Computed values

monoclinic Cr2CdC (No. 8) (magnetic ordering: UUD) was studied in DFT-r2SCAN (remark: doubtful), where its largest on-site spin moment equals 2.492 Bohr magnetons and its energy relative to the ferromagnetically initialized state equals -92.48 meV per Cr atom. Ba2LaRuO6 (R-3) was studied in B3LYP, where its largest on-site spin moment equals 2.133 Bohr magnetons. As measured, Ba2LaRuO6 (P-1) has an ordered moment of 1.96 μB (powder, for Ru, neutron diffraction). Within PBE0, trigonal RbFeGaF6 (No. 149) ([0001]–[1-100] shear strain: +2.4%) is found to have a largest on-site spin moment of 3.634 Bohr magnetons. hexagonal CsGdS2 (No. 194) was studied in DFT (LDA), where its largest on-site spin moment equals 6.914 Bohr magnetons. rhombohedral Mn2Fe3GaS8 (No. 166) was studied in DFT-r2SCAN (remark: doubtful: the cell isn't fully relaxed), where its largest on-site spin moment equals 4.153 Bohr magnetons. Within HISS, rhombohedral CaRuPb2O6 (No. 146) (R3 chemical order, 43% hetero-pairs) is found to have a largest on-site spin moment of 1.831 Bohr magnetons. tetragonal Rb2VBr5 (No. 107) was studied in HSEsol, where its largest on-site spin moment equals 1.990 Bohr magnetons. Within SOGGA11, tetragonal Cu2MnGeS4 (No. 121) is found to have a largest on-site spin moment of 4.212 Bohr magnetons. Experiment gives Cu2MnGeS4 (Pmn21) an ordered moment of 4.3 μB (for Mn, neutron diffraction). Within DFT-PBEsol, monoclinic SrCaNi4F12 (No. 12) (under biaxial strain of -1% in the (001) plane) is found to have a largest on-site spin moment of 1.693 Bohr magnetons, an E(ε) − E(0) of 0.926 meV/atom and a mean in-plane normal stress in the tension-positive convention of -0.922 GPa. Within HSE12s, VPt2S6 (P-3m1) is found to have a largest on-site spin moment of 1.300 Bohr magnetons. MnNiTe2O8 (P-3m1) was studied in DFT-r2SCAN, where its largest on-site spin moment equals 2.672 Bohr magnetons. Within DFT-PBEsol, hexagonal Y3CoInS7 (No. 173) is found to have a largest on-site spin moment of 0.789 Bohr magnetons. Within optB86b-vdW+U+SOC, tetragonal NpBr4 (No. 141) (under biaxial strain of +2.25% in the (100) plane, other dimensions fixed) is found to have a largest on-site spin moment of 2.286 Bohr magnetons and a maximum absolute m_orb over all atomic sites of 0.083 Bohr magnetons. tetragonal Li2MnSiSe4 (No. 121) (under biaxial strain of +2.25% in the (001) plane) was studied in DFT-r2SCAN, where its largest on-site spin moment equals 4.430 Bohr magnetons, its E(ε) − E(0) equals 4.275 meV/atom and its mean in-plane normal stress in the tension-positive convention equals 1.302 GPa. Within DFT-r2SCAN, beta-O (R-3m) (+2% biaxial strain in the (0001) plane, other dimensions held) is found to have a largest on-site spin moment of 0.653 Bohr magnetons. monoclinic MnNiV2O7 (No. 5) (-3% strain applied along the [001] axis) was studied in r2SCAN+rVV10 (remark: not the ground state), where its largest on-site spin moment equals 4.165 Bohr magnetons. tetragonal CrSn2O6 (No. 136) (-0.8% strain applied along the [110] axis) was studied in DFT-r2SCAN, where its largest on-site spin moment equals 2.084 Bohr magnetons, its median of the optical transition energies equals 4.920 eV, its E(ε) − E(0) equals 1.012 meV/atom and its applied uniaxial stress (σ > 0 for tension) equals -3.204 GPa. Within CAM-B3LYP, tetragonal MgV2O4 (No. 141) (at p = 10 GPa) is found to have a largest on-site spin moment of 1.791 Bohr magnetons. In experiments on MgV2O4 (I41/amd) at ambient pressure, the ordered moment is 0.7 μB (for V, neutron diffraction). monoclinic Cr3AgSe8 (No. 12) (spins antiparallel between neighbouring (010) planes) was studied in DFT-r2SCAN, where its largest on-site spin moment equals 3.091 Bohr magnetons and its E − E(FM start) equals 46.65 meV per Cr atom. Within rVV10, hexagonal MnNiGe (No. 194) (↑↑↓↓ spin order) is found to have a largest on-site spin moment of 2.873 Bohr magnetons and an E − E(FM start) of 16.09 meV per Mn atom. Within DFT-HSE06, Li7Mn5O12 (P2/m) (-2% biaxial strain in the (100) plane) is found to have a largest on-site spin moment of 2.256 Bohr magnetons. Within DFT-PBEsol, InMnVF6 (P312) (-3.6% uniaxial strain along [11-20]) is found to have a largest on-site spin moment of 4.109 Bohr magnetons, an E(ε) − E(0) of 1.322 meV/atom and an applied uniaxial stress (σ > 0 for tension) of -1.057 GPa. orthorhombic MnPb4 (No. 69) was studied in SOGGA (remark: not the ground state), where its largest on-site spin moment equals 3.519 Bohr magnetons. monoclinic VBr3 (No. 12) (spins antiparallel between neighbouring (001) planes) was studied in DFT (LDA), where its largest on-site spin moment equals 1.839 Bohr magnetons. rhombohedral LiGaMn2O6 (No. 146) (FM ordering) was studied in r2SCAN0, where its largest on-site spin moment equals 3.069 Bohr magnetons. Within TPSS, tetragonal SrMnSb2 (No. 129) (under biaxial strain of -0.75% in the (001) plane) is found to have a largest on-site spin moment of 3.801 Bohr magnetons. In experiments on unstrained SrMnSb2 (orthorhombic Pnma), the ordered moment is 4 μB (single crystal, for Mn, 80 K, single-crystal neutron diffraction). Within DFT-r2SCAN, monoclinic PdFe2Te4 (No. 12) (AFM ↑↓↑↓) is found to have a largest on-site spin moment of 2.992 Bohr magnetons. Within DFT-PBEsol, rhombohedral CdLa2MnO6 (No. 146) (R3 chemical order, 71% hetero-pairs) is found to have a largest on-site spin moment of 2.522 Bohr magnetons and a ΔE vs. R-3 order of 134.9 meV/atom. Within DFT-HSE06, orthorhombic CrTi2HfN4 (No. 65) is found to have a largest on-site spin moment of 2.556 Bohr magnetons. Within DFT (LDA), tetragonal EuCuSF (No. 129) (+2% strain applied along the [001] axis) is found to have a largest on-site spin moment of 6.739 Bohr magnetons. Within DFT-PBEsol, MnSeO4 (Cmcm) is found to have a largest on-site spin moment of 4.428 Bohr magnetons. In experiments on it, the ordered moment is 4.76 μB (α, NiSO4 type, for Mn, 5 K, neutron diffraction). Within OFR2, rhombohedral Cu2Cr3SbSe8 (No. 166) (↑↑ spin arrangement) is found to have a largest on-site spin moment of 2.901 Bohr magnetons.